Computed values

B3 ZnO; DFT-PBE; speed of sound (longitudinal, polycrystalline) 5.786 km s⁻¹; transverse acoustic velocity vT in polycrystalline form 2.732 km s⁻¹; Debye temperature from elastic constants 396.4 K [expt.: ZnO (P63mc): longitudinal speed of sound = 6.4 km/s (300 K); ZnO (ZnO structure, P63mc): transverse speed of sound = 2.8 km/s (polycrystal); ZnO (wurtzite, P63mc): Debye temperature = 416 K (extrapolated to 0 K)]
α-Ge; CHGNet 0.3.0 (machine-learned potential); speed of sound (longitudinal, polycrystalline) 3.412 km s⁻¹; transverse acoustic velocity vT in polycrystalline form 0.875 km s⁻¹; Debye temperature from elastic constants 103.3 K [expt.: longitudinal speed of sound = 5.41 km/s, transverse speed of sound = 3.1 km/s (293 K), Debye temperature = 374 K (diamond, 300 K)]
In3GaSb2P2 (Cmm2); PET-MAD-S 1.6 (machine-learned potential); speed of sound (longitudinal, polycrystalline) 4.133 km s⁻¹; transverse acoustic velocity vT in polycrystalline form 2.252 km s⁻¹; Debye temperature from elastic constants 244.6 K
rocksalt ZnTe (Fm-3m, cubic); PET-MAD-S 1.6 (machine-learned potential); speed of sound (longitudinal, polycrystalline) 3.791 km s⁻¹; transverse acoustic velocity vT in polycrystalline form 2.159 km s⁻¹; Debye temperature from elastic constants 249.3 K [expt.: ZnTe (F-43m): longitudinal speed of sound = 3.8 km/s (298 K), Debye temperature = 219.3 K (calorimetric, extrapolated to 0 K)]
antiperovskite Sr3PbO (Pm-3m); PBE+D3(BJ) (remark: doubtful); speed of sound (longitudinal, polycrystalline) 3.964 km s⁻¹; transverse acoustic velocity vT in polycrystalline form 2.468 km s⁻¹; Debye temperature from elastic constants 269.1 K
monoclinic Si3Sn2Ge (Cm, monoclinic); GFN1-xTB (tight binding); speed of sound (longitudinal, polycrystalline) 5.139 km s⁻¹; transverse acoustic velocity vT in polycrystalline form 2.628 km s⁻¹; Debye temperature from elastic constants 297.9 K
cubic KCl (Pm-3m, cubic); PBE+D3(BJ); speed of sound (longitudinal, polycrystalline) 4.097 km s⁻¹; transverse acoustic velocity vT in polycrystalline form 2.309 km s⁻¹; Debye temperature from elastic constants 256.5 K [expt.: KCl (Fm-3m): longitudinal speed of sound = 3.93 km/s (from the elastic moduli and density), transverse speed of sound = 2.19 km/s (isotropic average); KCl (sylvite, Fm-3m): Debye temperature = 230 K]
In3GaSbP3 (R3m); PET-MAD-S 1.6 (machine-learned potential); speed of sound (longitudinal, polycrystalline) 4.524 km s⁻¹; transverse acoustic velocity vT in polycrystalline form 2.482 km s⁻¹; Debye temperature from elastic constants 276.8 K
trigonal Cs3BiSbBr9 (P3m1, trigonal); DFT-PBEsol; speed of sound (longitudinal, polycrystalline) 2.094 km s⁻¹; transverse acoustic velocity vT in polycrystalline form 1.164 km s⁻¹; Debye temperature from elastic constants 115.4 K
trigonal In3AlGa2P3As3 (P31m, trigonal); GFN1-xTB (tight binding); speed of sound (longitudinal, polycrystalline) 4.548 km s⁻¹; transverse acoustic velocity vT in polycrystalline form 2.319 km s⁻¹; Debye temperature from elastic constants 267.9 K
triclinic InAl2Ga3N6 (P1, triclinic); PET-MAD-S 1.6+D3(BJ) (machine-learned potential); speed of sound (longitudinal, polycrystalline) 7.740 km s⁻¹; transverse acoustic velocity vT in polycrystalline form 4.374 km s⁻¹; Debye temperature from elastic constants 640.7 K
monoclinic Ge3Sn2SiN8 (Pm, monoclinic); PET-OMat-S (machine-learned potential); speed of sound (longitudinal, polycrystalline) 6.810 km s⁻¹; transverse acoustic velocity vT in polycrystalline form 3.562 km s⁻¹; Debye temperature from elastic constants 495.7 K